First-principles data

Within PET-OMat-S (machine-learned potential), trigonal RbFeMo2O8 in No. 164 (+1.5% [1-100] uniaxial strain) is found to have a mean atomic volume of 18.1 Å³ per atom.
Within MACE-MPA-0 (machine-learned potential), Ti2NiAl5 in P2 is found to have a mean atomic volume of 15.4 Å³ per atom.
Within MACE-MPA-0 (machine-learned potential), trigonal V3Co2NiSi3 in No. 156 is found to have a mean atomic volume of 13.7 Å³ per atom.
hexagonal AlP in No. 194 was studied in rev-vdW-DF2, where its mean atomic volume equals 25.1 Å³ per atom.
Within DFT-PBE, monoclinic Li6Hf2O7 in No. 15 (+2.4% [100] uniaxial strain) is found to have a mean atomic volume of 10.5 Å³ per atom.
rhombohedral HfZrCSe in No. 160 ((0001) in-plane biaxial strain of -1.2%) was studied in SevenNet-0 (machine-learned potential), where its mean atomic volume equals 16.1 Å³ per atom.
Within DFT-PBE, hexagonal HfMoN2 in No. 187 is found to have a mean atomic volume of 10.9 Å³ per atom.
tetragonal ordered Zn0.5Hg0.5I2 in No. 115 was studied in r2SCAN+rVV10, where its mean atomic volume equals 37.9 Å³ per atom.
tetragonal BaTiO3 (-3% [001] uniaxial strain) was studied in rigid-ion Morse (force field) (remark: doubtful), where its mean atomic volume equals 12.7 Å³ per atom. In the lab, unstrained BaTiO3 (P4mm) shows a volume of 12.86 Å³/atom (diffraction).
rhombohedral TiTaNb2Ir8 in No. 160 was studied in DFT (r2SCAN), where its mean atomic volume equals 16.1 Å³ per atom.
CoHgPb4 in I422 was studied in DFT-PBEsol, where its mean atomic volume equals 24.4 Å³ per atom.
Nb2SeS in P-6m2 was studied in DFT-PBE, where its mean atomic volume equals 16.7 Å³ per atom.
Within MACE-MPA-0 (machine-learned potential), NbTi2W3N6 in P3m1 (at 7.5 GPa) is found to have a mean atomic volume of 9.9 Å³ per atom.
Within PET-OMat-S (machine-learned potential), Cu2GaAl2 in P3m1 is found to have a mean atomic volume of 15.0 Å³ per atom.
RuO2 in P42/mnm was studied in DFT (r2SCAN), where its mean atomic volume equals 10.4 Å³ per atom. Measurements on RuO2 (P42/mnm) find a volume of 10.46 Å³/atom (diffraction).
Within RPBE, orthorhombic Cd3Mg3S5Se in No. 25 is found to have a mean atomic volume of 20.7 Å³ per atom.
InBNSb in P3m1 (+2.4% biaxial strain in the (0001) plane) was studied in vdW-DF-C09, where its mean atomic volume equals 18.3 Å³ per atom.
Within GFN1-xTB (tight binding), Mo4S7Se in P3m1 (at 3 GPa) (remark: doubtful: it relaxed to a cell whose proportions differ from the given one's by over 8%) is found to have a mean atomic volume of 17.3 Å³ per atom.
CuAu-I Ga0.5Al0.5As ((001) in-plane biaxial strain of -1%) was studied in DFT-PBE, where its mean atomic volume equals 23.4 Å³ per atom.
perovskite LaVO3 in No. 62 (AFM, alternating (010) planes) was studied in DFT-PBE, where its mean atomic volume equals 12.2 Å³ per atom. Experiment gives LaVO3 (Pnma) a volume of 12.11 Å³/atom (diffraction).
Within DFT (LDA), trigonal Zn6SeSTe4 in No. 143 is found to have a mean atomic volume of 24.6 Å³ per atom.
Within DFT-PBEsol, tetragonal ordered Hf0.5Ti0.5C in No. 123 is found to have a mean atomic volume of 11.2 Å³ per atom.
trigonal ordered W0.25Mo0.75N in No. 164 (-1% [1-100] uniaxial strain) was studied in DFT (LDA), where its mean atomic volume equals 9.6 Å³ per atom.
rutile TiO2 was studied in SevenNet-l3i5 (machine-learned potential), where its mean atomic volume equals 10.7 Å³ per atom. Experimentally, it has a volume of 10.40 Å³/atom (diffraction).